Crystal & Space group & System & Functional & Remark & Result & lab value \\
\hline
monoclinic K2 S4 Sb1 Y1 & P2/m, no. 10 & neutral Y on the K site (site 1 of 2), 32-atom cell & ωB97X & doubtful: the moment doesn't fit the electron count, so bands are partly filled on this k-mesh & theoretical widest gap near the Fermi level 2.176 eV; theoretical gap between filled and empty levels 0.000 eV; net spin moment of the cell 1 μB; largest spin moment on one atom 0.356 μB & - \\
NaTl2AlF6 & Fm-3m & neutral Tl-on-Al antisite, 40-atom cell & LDA & - & theoretical widest gap near the Fermi level 3.172 eV; theoretical gap between filled and empty levels 3.172 eV & - \\
tetragonal Ga2 Se5 & I4/m, no. 87 & Sn at the Ga position, 1 in 8 & DD-RSH-CAM & - & theoretical widest gap near the Fermi level 1.093 eV; theoretical gap between filled and empty levels 0.484 eV; net spin moment of the cell 1 μB; largest spin moment on one atom 0.179 μB & - \\
rhombohedral F2 I1 La1 & R-3m, no. 166 & - & rVV10 & - & theoretical widest gap near the Fermi level 2.717 eV; theoretical gap between filled and empty levels 2.717 eV & - \\
orthorhombic F7 Fr1 Tl2 & Cmmm, no. 65 & neutral H in an interstitial position, 30-atom cell & r2SCAN-L & - & theoretical widest gap near the Fermi level 1.251 eV; theoretical gap between filled and empty levels 1.251 eV & - \\
FeVP2O8F2 & P-1 & neutral F vacancy, 28-atom cell & HSE06 & doubtful & theoretical widest gap near the Fermi level 2.207 eV & - \\
In3GaSe3S & - & Zn substituting for Ga (next to 1 In, 1 S and 2 Se) in a sheet, 1 in 4 & HISS & - & theoretical widest gap near the Fermi level 1.190 eV; theoretical gap between filled and empty levels 1.073 eV; net spin moment of the cell 1 μB; largest spin moment on one atom 0.158 μB & - \\
tetragonal Fe4 Si3 Ti1 & P4/mmm, no. 123 & Sn at the Si position (site 1 of 3), 1 in 12 & HISS & - & theoretical widest gap near the Fermi level 1.620 eV; theoretical gap between filled and empty levels 1.620 eV & - \\
monoclinic Ag1 As1 Ge1 O5 & C2/c, no. 15 & neutral As on the Ge site, 32-atom cell & LDA & - & theoretical widest gap near the Fermi level 0.951 eV; theoretical gap between filled and empty levels 0.000 eV & - \\
rhombohedral Al1 In1 Mg3 O6 & R3m, no. 160 & N at the O position (site 3 of 6), 1 in 18 & HSE06 & - & theoretical widest gap near the Fermi level 3.135 eV; theoretical gap between filled and empty levels 3.135 eV; net spin moment of the cell 1 μB; largest spin moment on one atom 0.560 μB & - \\
CsMnF4 & P4/n & - & HISS & - & theoretical widest gap near the Fermi level 5.106 eV; theoretical gap between filled and empty levels 5.106 eV; largest spin moment on one atom 3.462 μB & ordered moment 4 μB (for Mn, 2.2 K, neutron powder diffraction) \\
trigonal At1 O6 Rh1 Sr1 & P312, no. 149 & neutral H in an interstitial position, 27-atom cell & PBE0 & doubtful & theoretical widest gap near the Fermi level 1.962 eV & - \\
tetragonal O4 Si1 Zn2 & I-42d, no. 122 & Se at the Si position, 1 in 6 & PBE0-1/3 & - & theoretical widest gap near the Fermi level 3.924 eV; theoretical gap between filled and empty levels 3.924 eV & undoped O4 Si1 Zn2 (willemite, R-3): band gap 5.4 eV \\
4H-ZnS & P63mc & Pb substituting for Zn (site 1 of 2), 1 in 16 & HISS & - & theoretical widest gap near the Fermi level 2.381 eV; theoretical gap between filled and empty levels 2.381 eV & undoped ZnS (4H, P63mc): band gap 3.85 eV \\
trigonal Ba3 Nb2 O9 Sr1 & P-3m1, no. 164 & Rb at the Ba position (12-fold site), 1 in 9 & HSE06 & - & theoretical widest gap near the Fermi level 3.841 eV; net spin moment of the cell 1 μB; largest spin moment on one atom 0.164 μB & - \\
monoclinic ordered Mg$_{0.5}$Cd$_{0.5}$Se$_{0.75}$Te$_{0.25}$ & Cm, no. 8 & neutral Cd on the Mg site (site 1 of 2), 32-atom cell & HSE06 & - & theoretical widest gap near the Fermi level 1.855 eV; theoretical gap between filled and empty levels 1.855 eV & - \\
rhombohedral Mg2 O6 Sc1 Ta1 & R3, no. 146 & Zr at the Sc position, 1 in 4 & HSE06 & - & theoretical widest gap near the Fermi level 5.487 eV; theoretical gap between filled and empty levels 0.274 eV; net spin moment of the cell 1 μB; largest spin moment on one atom 0.196 μB & - \\
orthorhombic C1 N1 & Pnnm, no. 58 & Co at the C position, 1 in 16 & PBEsol & doubtful & theoretical widest gap near the Fermi level 0.855 eV & - \\
triclinic Cu2 S1 Se3 Si1 Zn1 & P1, no. 1 & - & evGW0@r2SCAN & - & theoretical widest gap near the Fermi level 1.413 eV; theoretical gap between filled and empty levels 1.413 eV & - \\
Zn8STe7 & R3m & - & HSE06 & - & theoretical widest gap near the Fermi level 1.488 eV; theoretical gap between filled and empty levels 1.488 eV & - \\
rhombohedral B1 Be2 F2 Fr1 O3 & R32, no. 155 & - & HSE06 & - & theoretical widest gap near the Fermi level 7.312 eV; theoretical gap between filled and empty levels 7.312 eV & - \\
cubic In$_{2}$O$_{3}$ & - & Sb at the In position (site 1 of 2), 1 in 16 & HSE06 & - & theoretical widest gap near the Fermi level 1.557 eV; theoretical gap between filled and empty levels 1.340 eV & undoped In2O3 (Ia-3): band gap 2.6 eV \\
triclinic Cu3 Nb2 O8 & P-1, no. 2 & B at the Cu position (site 1 of 2), 1 in 6 & HSE06 & not the ground state; doubtful & theoretical widest gap near the Fermi level 1.175 eV & Cu3 Nb2 O8 (P-1): band gap 2.5 eV (film, 145 nm, 295 K, UV-vis absorption edge) \\
BaBr2F8 & I-4 & O substituting for F (site 2 of 4), 1 in 32 & HSE06 & - & theoretical widest gap near the Fermi level 2.793 eV; theoretical gap between filled and empty levels 2.612 eV; net spin moment of the cell 1 μB; largest spin moment on one atom 0.497 μB & - \\